crystal & symmetry & case & lab value & method & remark & theoretical VBM–CBM gap [eV] \\
\hline
SnSi$_6$Ge$_7$ & R3 & +1.6% biaxial strain parallel to (0001) & - & PBE0@PBE & - & 1.44 \\
BaPbLaPO6 & F-43m & +3% biaxial strain in the (001) plane, other dimensions held & - & HSE06@PBE & - & 4.20 \\
Ga$_2$Al$_2$NAs$_3$ & R3m & - & - & HSE & - & 0.00 \\
WMoS$_2$Se$_2$ & P$\bar{6}$m2 & P = 2 GPa & WMoS2Se2 (alloy, P63/mmc): optical gap = 1.74 eV (nanostructure, UV-Vis absorbance) & optB88-vdW & - & 0.48 \\
La2NiSiS6 & P4/mmm & at 5 GPa & - & GGA-PBE & - & 0.00 \\
SrMn$_2$BiO$_6$ & I4mm & - & - & HSE & - & 0.00 \\
Ta$_2$O$_5$ (tantalum pentoxide) & Pbam & - & Ta2O5 (phase not stated): band gap = 3.9 eV & r²SCAN & - & 3.43 \\
GeSSe & - & two-dimensional structure, +1% in-plane biaxial strain & - & GGA-PBEsol & doubtful: the gap is so narrow that the bands may be crossed or inverted & 0.14 \\